Computed values

formula  symmetry  system  functional  remark  result  lab value
Mg2TeSe  P-4m2, #115  -  r2SCAN+rVV10  -  V/N 29.5 Å^3/atom  -
Nb6BC3  C2  neutral C vacancy (next to 1 B), 30-atom cell, from the pure elements  r2SCAN+D3(BJ)  -  E_form 1.31 eV  -
MoWTe4  Cm, #8  two-dimensional crystal, 2-layer slab  PBE+D3(BJ)  doubtful  CBM depth below vacuum 3.74 eV  -
Si3Ge  P-4m2, #115  -  PBEsol  -  calculated largest spacing between adjacent energy levels near the Fermi level 0.251 eV; calculated occupied-unoccupied gap 0.251 eV  -
Ti3NbSi2Ge2  Pmmm, #47  -  PBE  -  electronic DOS in a window of about ±0.4 eV centered on the Fermi energy 0.597 states/eV per atom  -
GaCdY3S7  P63, #173  -  PBEsol  -  enthalpy of formation -1.56 eV atom⁻¹  -
AgZn  C2/m, #12  -  PET-MAD-S 1.6 (machine-learned potential)  doubtful: the cell and its end members may not have kept one structure  enthalpy of mixing ΔH_mix with respect to pure P63/mmc zinc and P63/mmc silver -54.03 meV/atom  -
B1 lead monoselenide  -  neutral missing Se atom (VSe), 32-site supercell, μ_Pb at the Pb-rich limit  WC  doubtful  E_form 1.43 eV  -
GaAlAs2  Cm, #8  -  HSE03  -  calculated band gap Eg 1.58 eV  -
SnSi3Ge4  P3m1, #156  Ge-site P (PGe) (site 3 of 4), 1 in every 16 substituted  AM05  doubtful: it includes the strain energy of another functional's geometry  substitution energy 0.44 eV  -
tantalum(IV) carbide (TaC)  -  (001) thin film, approx. thickness 11 Å, Zr instead of the outermost Ta  PBE  -  average distance from each atom to its closest neighbor 2.233 Å; thickness t measured between outermost atomic centres 9.046 Å; shortest interatomic distance between a substituted site and the remainder of the film 2.227 Å  -
Co2ZnS4  I41/amd, #141  Zn-site Sb (SbZn), 1 in every 4 substituted  B3LYP  doubtful: the step to a band edge, which was taken from another method's bands, may not hold here  calculated occupied-unoccupied gap 0.000 eV  -
GaBAsSb  R3m  (11-20) surface, 3.8 Å film  PBE+D3(BJ)  -  calculated band gap Eg 1.08 eV  -
germanium oxide (GeO2)  P43212, #96  neutral missing Ge atom (VGe), supercell size: 24 atoms  HSE06@PBE  -  calculated occupied-unoccupied gap 2.352 eV; total spin magnetic moment of the cell 4 μ_B; maximum local spin moment 0.584 μ_B  -
PdCo  Pmmn, #59  -  LDA  -  magnetization M 1.05 μ_B/atom  PdCo (phase not stated): saturation moment per atom = 1.16 μB
CoHfSi  -  (110) thin film, ~8 Å thick, indexed on the ordered crystal's axes  PBE  -  magnetization M 0.00 μ_B/atom  -
Cd3SSeTe  P3m1, #156  Cd-site In (InCd) (site 6 of 6), 1 in every 18 substituted  PBEsol  doubtful: the moment doesn't fit the electron count, so bands are partly filled on this k-mesh  total spin magnetic moment of the cell 0.627 μ_B; maximum local spin moment 0.125 μ_B  -
B6N3As2P  P31m, #157  (10-10) facet, 13.4 Å thick film  PBEsol  -  ionization potential (IP) 4.28 eV  -
antifluorite dimagnesium stannide  -  (111) facet, 15.7 Å thick film  PBEsol  -  ionization potential (IP) 3.39 eV  -
GeSi3C3Sn  P3m1, #156  neutral antisite Sn on the Ge sublattice (SnGe), 32-site supercell, all Δμ = 0 relative to the elemental phases  r²SCAN  doubtful  E_form 1.97 eV  -
NbZrHfN3  I4mm, #107  -  PBEsol  -  V/N 11.2 Å^3/atom  -
GeSiO4  C2221, #20  -  TPSS  doubtful: it includes the strain energy of another functional's geometry  enthalpy of formation -2.27 eV atom⁻¹  -
tetragonal strontium titanium oxide  I4/mcm, #140  -  LDA  -  V/N 11.5 Å^3/atom  volume = 11.84 Å³/atom (diffraction)
PdTiSi2  Pmn21, #31  (100) facet, 5.9 Å thick film  PBEsol  -  surface energy γ 1.41 J/m2  -